First-principles data

| compound | space group | case | observed | theory | remark | result |
|---|---|---|---|---|---|---|
| BiTeF | P63mc | - | - | DFT (LDA) | - | elastic constant C13 24.34 GPa; elastic constant C33 44.64 GPa; elastic constant C44 1.94 GPa; Poisson's ratio (Hill average) 0.391 |
| tetragonal Ni₂PdSi₂ | I4/mmm | external pressure of 2 GPa | - | DFT (r2SCAN) | - | lattice constant a 3.575 Å; lattice constant c 10.03 Å; density 7.251 g/cm³; mean distance to the nearest neighbour 2.359 Å; shortest distance from Si to its first shell of neighbours 2.257 Å; longest distance from Si to its first shell of neighbours 2.260 Å |
| tetragonal ordered K₀.₂₅Rb₀.₇₅LiTe | I4mm | (001)-plane biaxial strain: -1% | - | DFT (r2SCAN) | - | volume 31.7 Å³/atom |
| tetragonal GaNi₃ | I4/mmm | - | - | DFT (r2SCAN) | - | formation energy -0.24 eV/atom |
| rhombohedral ordered Hg₀.₆Zn₀.₄S | R3m | (112̄0)-plane biaxial strain: -1% | - | optPBE-vdW | - | calculated band gap 0.00 eV |
| orthorhombic ordered Sr₀.₅Ca₀.₅MgZnGe₂ | C222 | [001] axis strained uniaxially by +2% | - | PET-OMAD-S (machine-learned potential) | - | volume 20.8 Å³/atom |
| Pt4Ni3 | R3 | spins ferromagnetic | - | TM | - | net magnetic moment 0.54 μB/atom |
| orthorhombic CuCaO₂ | Cmmm | - | - | vdW-DF-cx | - | density of states within about 0.2 eV of the Fermi level 0.266 states/eV per atom |
| D03 SnCu₃ | - | external pressure of 12 GPa | - | DFT (r2SCAN) | - | density of states within about 0.2 eV of the Fermi level 0.188 states/eV per atom; mean Fermi velocity 13.45 10⁵ m/s |
| tetragonal In₂PdMg₅ | I4/mmm | (001)-plane biaxial strain: -1% | - | mBEEF | doubtful | density of states within about 0.2 eV of the Fermi level 0.315 states/eV per atom |
| trigonal Al₃In₃P₂As₄ | P3m1 | - | - | hybrid DFT (HSE06) | - | calculated smallest direct gap 1.377 eV; hole mass (harmonic mean over directions) 0.229 m_e |
| trigonal Ni₃Sr₂ | P3̄m1 | - | - | DFT-PBEsol | - | lattice constant a 4.048 Å; lattice constant c 8.545 Å; density 4.811 g/cm³; mean distance to the nearest neighbour 2.506 Å |
| Zr2ScRh3 | Immm | - | - | OFR2 | - | density of states within about 0.2 eV of the Fermi level 0.626 states/eV per atom |
| rhombohedral SnSe₂ | R3̄m | - | SnSe2 (1T layered hexagonal (trigonal), P-3m1): band gap 1.21 eV (77.6 K, scanning tunneling spectroscopy) | DFT (LDA) | - | calculated band gap 0.31 eV |
| rhombohedral BiAuSr | R3m | - | - | PET-MAD-S 1.6 (machine-learned potential) | - | energy relative to the P-6m2 structure 12.27 meV/atom |
| cubic ZnO₂ | - | [110] axis strained uniaxially by +2% | - | DD-PBE0 | - | calculated smallest direct gap 5.045 eV; median energy of the optical transitions 12.52 eV |
| tetragonal CrRb₂Cl₂Br₂ | I4/mmm | spins antiparallel between neighbouring (101) planes | - | DFT (r2SCAN) | - | net magnetic moment 0.00 μB/atom |
| monoclinic Ta₂Zr₄SiC₄ | C2/m | external pressure of 8 GPa | - | v2-sregTM | - | density of states within about 0.4 eV of the Fermi level 0.325 states/eV per atom |
| tetragonal Pd₃ZrSr₂Sb₄ | P4̄m2 | - | - | DFT-PBEsol | without LO-TO splitting | highest zone-center phonon frequency 215 cm-1 |
| rhombohedral NbAg₃SeTe₃ | R3m | - | - | DFT (r2SCAN) | - | elastic Debye temperature 146.9 K |
| tetragonal AlCoRhMn | P4₂/mmc | - | - | MACE-MPA-0 (machine-learned potential) | - | volume 13.0 Å³/atom |
| tetragonal BiPd₉Fe₂ | P4/mmm | - | - | DFT-PBEsol | - | calculated band gap 0.00 eV |
| ordered Hf₀.₈Zr₀.₂Se₂ | - | 2D slab, in-plane εxx = εyy = +3% | - | hybrid DFT (HSE06) | - | calculated smallest direct gap 2.111 eV |
| Ni3Pt4Cu | P4/mmm | +3% uniaxial strain along [001], other dimensions held | - | PET-OMat-S (machine-learned potential) | - | energy relative to the unstrained cell 8.889 meV/atom; uniaxial stress, positive in tension 6.861 GPa |